First-principles data

Compound  Symmetry  expt.  Method  Remark  E_form [eV per atom]
monoclinic Cs2Na3LiP2  Pm  -  PET-OMat-S (machine-learned potential)  -  -0.33
monoclinic SrPb2SnTe4  P2/m  -  SevenNet-l3i5 (machine-learned potential)  -  -0.71
hexagonal ReMo2Se2Te4  P-6m2  -  optB88-vdW  doubtful: it includes the strain energy of another functional's geometry  -0.13
cubic Hf3InN  Pm-3m  -  PBEsol  -  -0.82
orthorhombic lanthanum bromide  Cmcm  LaBr3 (P63/m): formation enthalpy = -904.3 kJ/mol (298.15 K, quoted from Cordfunke and Konings' critical assessment)  optB86b-vdW  -  -2.36
LaHgPO  P4/nmm  -  r2SCAN+rVV10  doubtful: it includes the strain energy of another functional's geometry  -1.84
orthorhombic hafnium monosilicide  Cmcm  HfSi (Pnma): formation enthalpy = -34 kcal/mol (298 K, listed as formation energy)  SOGGA  -  -0.97
hexagonal gallium oxide  P6_3/mmc  Ga2O3 (C2/m): formation enthalpy = -1079 kJ/mol  HSE06  doubtful: it includes the strain energy of another functional's geometry  -1.87
tetragonal Cs2PbCl5Br  I4mm  -  r2SCAN  -  -1.59
Mg2Zn3O5  R3m  -  rVV10  doubtful: it includes the strain energy of another functional's geometry  -2.10
TiMoN2  Amm2  -  HSE06  doubtful: it includes the strain energy of another functional's geometry  -1.13
rhombohedral Cu2TiCl6  R3  -  r2SCAN+D3(BJ)  -  -1.30
rhombohedral YAuO2  R-3m  -  r2SCAN  -  -2.50
tetragonal Cd2GeSe4  I-42m  -  MACE-MPA-0 (machine-learned potential)  -  -0.48
monoclinic AlSi  P2_1/m  -  r2SCAN+D3(BJ)  -  0.25
orthorhombic TaO2At  Cmcm  -  LDA  doubtful: it includes the strain energy of another functional's geometry  -2.38